Calculated properties

rhombohedral B₃Al₂N₃P₂ (R3m) by HISS -> mean atomic volume 10.0 Å^3/atom
tetragonal PtLa₂O₂ (I4/mmm) by MS2 -> hole effective mass mh* harmonically averaged over directions 0.324 m_0
trigonal TaZrTiS₆ (P3m1) by PET-OMat-S (machine-learned potential) (remark: doubtful: it includes the strain energy of another functional's geometry) -> formation energy -1.26 eV per atom
normal spinel magnesium gallium oxide by GGA-PBEsol -> formation energy -2.25 eV per atom
hexagonal KGaO₂ (potassium metagallate) (P6₃/mmc) by r²SCAN -> lowest zone-center optical phonon frequency (negative if imaginary) 68.88 cm-1, average electronic part of the relative permittivity 3.484, directionally averaged long-wavelength refractive index 1.867, optical birefringence (extraordinary minus ordinary) -0.098
Lu4S (R-3m) by GGA-PBEsol -> incompressibility 57 GPa
triclinic GaAg₂BSe₃S (P1) by r²SCAN -> average electron effective mass 0.16 m_0
Ag2Cu3In (P-62m) by HSE06 (remark: doubtful: it includes the strain energy of another functional's geometry) -> formation energy 0.05 eV per atom
tetragonal AgPF₄ (P4/mmm) by HSE06 -> theoretical band gap Eg 2.85 eV
orthorhombic MoNbTa (Imma) by GGA-PBEsol -> theoretical band gap Eg 0.00 eV
tetragonal NiPt₂Hf (P4/mmm) by GGA-PBEsol -> mean density of states in a window of roughly ±0.4 eV centred on EF 0.276 states/eV per atom
CaRuPtSi2 (I-4m2) by GGA-PBEsol -> formation energy -0.91 eV per atom
rhombohedral BiY₆O₁₂ (R3̄) by r²SCAN -> a 9.911 Å, lattice parameter c 9.341 Å, D_calc 5.858 g/cc, average nearest-neighbour interatomic distance 2.176 Å, shortest O nearest-neighbour distance 2.105 Å, longest O–X distance (X = first-shell neighbor) 2.345 Å
gamma-indium(II) selenide, shear strain of +3% between the [11̄00] and [0001] directions by HSE06+D3 -> lowest zone-center optical phonon frequency (negative if imaginary) 39.39 cm-1
tetragonal HgPb₂ZnS₄ (P4̄2m) by PBEsol+U -> mean atomic volume 27.5 Å^3/atom
rhombohedral Ti₂GeC (R3m) by r2SCAN+SOC -> formation energy -0.89 eV per atom
Hf4C3N (Pm-3m) by GGA-PBEsol -> mean atomic volume 12.0 Å^3/atom
trigonal ZrCaP₂O₈ (P3̄m1) by LDA -> incompressibility 99 GPa
tetragonal AuCs₅O₂Te (P4/mmm) by LDA (remark: doubtful) -> average electron effective mass 0.92 m_0
orthorhombic CdMg₂O₃ (Immm) by r²SCAN -> formation energy -2.32 eV per atom
MgPbP2 (I-42d) by r²SCAN -> formation energy -0.22 eV per atom
GaAlP2 (P3m1), +3% uniaxial strain along [11-20] by LDA -> strain energy Es 7.113 meV/atom, axial stress under uniaxial loading (tensile positive) 3.783 GPa
B20 manganese silicide, +2.25% isotropic strain within the (001) plane by AM05+SOC -> mean density of states in a window of roughly ±0.2 eV centred on EF 0.809 states/eV per atom, highest spin magnetic moment among all atomic sites 1.060 μ_B, maximum magnitude of the site-projected orbital moment 0.026 μ_B; vs lab value: unstrained MnSi (B20, P213): ordered moment 0.4 μB (for Mn, approximate, low-temperature helical phase)
orthorhombic AgSr₂ (Pnnm), at p = 1 GPa by LDA (VWN) -> theoretical band gap Eg 0.00 eV
tetragonal Li₆S₂Se (I4/mmm) by GGA-PBEsol -> incompressibility 40 GPa
tetragonal TlNb₂ (I4/mmm) by r2SCAN+SOC -> mean density of states in a window of roughly ±0.2 eV centred on EF 0.760 states/eV per atom, mean carrier speed at the Fermi energy 3.527 10⁵ m/s
tetragonal PbCu₂Mg₃ (P4/mmm) by GGA-PBEsol -> lowest zone-center optical phonon frequency (negative if imaginary) 45.27 cm-1
B2 PdCu (Pm-3m) by GGA-PBEsol -> mean atomic volume 13.0 Å^3/atom; vs lab value: volume 13.34 Å³/atom (diffraction)
monoclinic Ag₃CuNi (Cm) by HSE06 -> lowest zone-center optical phonon frequency (negative if imaginary) 95.53 cm-1
orthorhombic Ti₄CN₃ (Pmmm) by PET-OMAD-S (machine-learned potential) -> incompressibility 278 GPa
orthorhombic Si₃CSn₂ (Imm2), -0.75% isotropic strain within the (100) plane by GGA-PBEsol -> lowest zone-center optical phonon frequency (negative if imaginary) 53.82 cm-1
cubic AlLiCs₂Cl₆ (Fm3̄m), at p = 1.5 GPa by r²SCAN (remark: doubtful: two programs disagree under PBEsol) -> static dielectric constant ε0 11.8